First-principles data

LAK predicts that HfTa2NbC4 (space group #160) has a volume of 11.7 Å³ per atom.
PBEsol gives rhombohedral perovskite KNbO3 (initial space group R3c) a volume of 12.8 Å³ per atom. In the lab, KNbO3 (P4mm) shows a volume of 12.98 Å³/atom (diffraction).
PET-OMat-S (machine-learned potential) predicts that NbCr2MoP4 (space group #6) (external pressure of 6 GPa) has a volume of 13.7 Å³ per atom.
Vashishta (force field) gives 27R-SiC (space group #160) (biaxial ε∥ = -1%, (0001) plane) a volume of 10.2 Å³ per atom. Experiment gives unstrained SiC (27-layer polytype, R3m) a volume of 10.34 Å³/atom (diffraction).
SevenNet-0 (machine-learned potential) gives Ba2TiPbO6 (space group #38) a volume of 15.3 Å³ per atom.
PBE gives GeBiGaTe4 (space group #3) a volume of 34.0 Å³ per atom.
PET-MAD-S 1.6 (machine-learned potential) predicts that SnSi7C8 (space group P3m1) (+2.4% biaxial strain in the (0001) plane) has a volume of 11.5 Å³ per atom.
PBEsol gives W3Re (space group P2/m) (+1% biaxial strain in the (001) plane) a volume of 15.6 Å³ per atom.
PBEsol predicts that TiTaCo6 (space group #123) has a volume of 11.3 Å³ per atom.
PBEsol+D3(BJ)+U gives ordered Zn0.5Cd0.5Te (space group #115) (biaxial ε∥ = +2.4%, (001) plane) a volume of 30.1 Å³ per atom.
TPSS gives Sn3S2Se (space group #139) a volume of 25.5 Å³ per atom.
LDA predicts that ZrSe2 (space group P21/c) has a volume of 22.2 Å³ per atom.
GFN1-xTB (tight binding) gives rock-salt PbSe (space group Fm-3m) (+2% biaxial strain in the (111) plane) a volume of 26.3 Å³ per atom. In the lab, unstrained PbSe (Fm-3m) shows a volume of 28.45 Å³/atom (120 K, diffraction).
PBE predicts that CuZnH3 (space group #221) has a volume of 8.7 Å³ per atom.
PBEsol predicts that cubic CoSe2 (space group Pa-3) (+1% uniaxial strain along [111]) has a volume of 15.8 Å³ per atom. As measured, unstrained CoSe2 (Pa-3) has a volume of 16.76 Å³/atom (diffraction).
SevenNet-l3i5 (machine-learned potential) predicts that YSc2In2N5 (space group #44) has a volume of 12.9 Å³ per atom.